DFT results

crystal; space group; case; theory; remark; result; observed
CuO; P6₃mc; -; MACE-MPA-0 (machine-learned potential); doubtful: it relaxed to a cell whose proportions differ from the given one's by over 8%; ΔH_f -0.57 eV per atom; CuO (monoclinic, C2/c): formation enthalpy = -156 kJ/mol
SnSi₂; C2/m; -; r2SCAN; -; "unit-cell edge length a 17.80 Å; b-axis lattice constant 4.018 Å; unit-cell edge length c 8.328 Å; cell angle beta (conventional cell) 103.1 degrees"; -
HfSSe; P3m1; free-standing 2D crystal, 2L; PBE; -; hole conductivity effective mass (directional harmonic mean) 0.218 m_e; -
Cd₁₀SeSTe₈; Cm; -; r2SCAN; doubtful: it includes the strain energy of another functional's geometry; ΔH_f -0.59 eV per atom; -
PbGeSe₂; Pmn2₁; -; HSE06; -; calculated energy band gap 0.93 eV; -
InGaAl4B2P8; Pm; -; PET-OMat-S (machine-learned potential); -; "isotropic aggregate V_P 7.152 km s⁻¹; transverse elastic wave velocity in the polycrystal 4.107 km s⁻¹; elastic Debye temperature θ_D 510.2 K"; -
Cd₄ZnS₂Te₃; Cm; neutral sulfur-on-tellurium antisite defect (S_Te) (next to 3 Cd and 1 Zn), 30-atom supercell, referenced to the pure elements; PBE; -; E_form -0.56 eV; -
Sn₂STe; Cm; -; PBEsol; -; closest atom–atom distance 2.883 Å; -
PbSnTe₂(110); P4/mmm; 6.4 Å thick; CHGNet 0.3.0 (machine-learned potential); -; surface energy per unit area 0.05 J/m^2; -
Mn(110); Fm-3m; 12.4 Å thick; PBEsol; doubtful: it includes the strain energy of another functional's geometry; surface energy per unit area 3.42 J/m^2; -
LaCuOSe; P4/nmm; strontium replacing lanthanum (Sr_La), 12.5% Sr substitution; PBEsol; -; "calculated maximum gap around the Fermi energy 1.671 eV; calculated highest occupied to lowest unoccupied eigenvalue gap 0.000 eV"; undoped LaCuOSe (P4/nmm): band gap = 2.8 eV (powder, diffuse reflectance absorption edge)
Sc2AlN3; Immm; (010) surface, 8.9 Å film; LDA; -; calculated min. direct gap 0.559 eV; -
InGaSb₂(11-20); P3m1; 9.1 Å thick; HSE06; -; IP 5.13 eV; -
W₃MoO₁₂; P4; vanadium replacing tungsten (site 1 of 3), 1 in every 6 substituted; LDA; doubtful: it includes the strain energy of another functional's geometry; ΔE_sub 2.12 eV; -
Na₂MgSn(10-10); P6₃/mmc; 13.0 Å thick; SCAN; -; E_vac − E_F 3.35 eV; -
rock-salt NbC(110); Fm-3m; 9.4 Å thick; SevenNet-l3i5 (machine-learned potential); -; surface energy per unit area 2.43 J/m^2; NbC (Fm-3m): mean surface energy = 2.35 J/m²
akimotoite (MgSiO3); R-3; Au substituting for Mg, 1 in 14; LDA; -; "total spin moment per cell 1 μB; maximum site-projected spin moment 0.428 μB"; -
melilite-type Sr₂MgSi₂O₇; -; -; r2SCAN; -; volume per atom 13.8 Å3/atom; volume = 13.81 Å³/atom (293 K, diffraction)
Ni₆In₂BiSb; Pmm2; -; PBEsol; -; volume per atom 15.5 Å3/atom; -
Y₂Al₄InGaN₈; C2/m; -; PBEsol; -; ΔH_f -1.00 eV per atom; -
bcc Nb; -; -; LDA; -; volume per atom 17.1 Å3/atom; volume = 18.07 Å³/atom (diffraction)
In₃AlP₃As; P3m1; silicon replacing phosphorus (Si_P) (next to 1 Al and 3 In), 16.7% Si substitution; HSEsol; doubtful; "total spin moment per cell 0.000 μB; maximum site-projected spin moment 0.000 μB"; -
L11 NiCu; R-3m; -; PBEsol; doubtful; "electronic DOS in a window of about ±0.4 eV centered on the Fermi energy 0.917 states/eV per atom; spin polarization P close to the Fermi level -19.33 %; maximum site-projected spin moment 0.202 μB"; -
Al₄CoRu₃; Im-3m; -; PBE; -; volume per atom 13.1 Å3/atom; -
PbCdSSe(11-20); P3m1; 8.1 Å thick; r²SCAN+rVV10; -; E_vac − E_CBM 3.88 eV; -
Y₂Sc₂InN₅; C2/m; carbon replacing nitrogen (C_N) (next to 2 In, 1 Sc and 3 Y), 1 in every 15 substituted; HSE06+D3(BJ)-ATM; doubtful; "calculated maximum gap around the Fermi energy 0.842 eV; total spin moment per cell 1 μB; maximum site-projected spin moment 0.418 μB"; -
Si₃Ge₅; Pmm2; +0.75% in-plane biaxial strain, (100)-oriented (pseudocubic {110}); PBEsol; -; "unit-cell edge length a 3.943 Å; b-axis lattice constant 7.968 Å; unit-cell edge length c 5.616 Å"; -
Sc₂In₃AlN₆; Pm; neutral nitrogen vacancy defect (Vac_N) (next to 2 Al, 3 In and 1 Sc), simulation box of 24 atoms; r2SCAN; -; "mean outward relaxation of the nearest neighbours around the defect 0.027 Å; largest atomic shift in the host crystal 0.195 Å"; -
LaIrSi₃(100); I4mm; 4.3 Å thick; PBEsol; -; E_vac − E_F 4.19 eV; -
zinc-blende CdTe; -; -; vdW-DF-C09; -; volume per atom 34.5 Å3/atom; volume = 34.01 Å³/atom (diffraction)
CuAu-ordered Ga₂AsP; P-4m2; -; GFN1-xTB (tight binding); -; excess enthalpy over a mechanical mixture of F-43m GaP and F-43m GaAs -20.49 meV atom⁻¹; -
YCuAs₂(100); P4/nmm; 7.7 Å thick; r2SCAN; -; electronic DOS in a window of about ±0.2 eV centered on the Fermi energy 0.301 states/eV per atom; -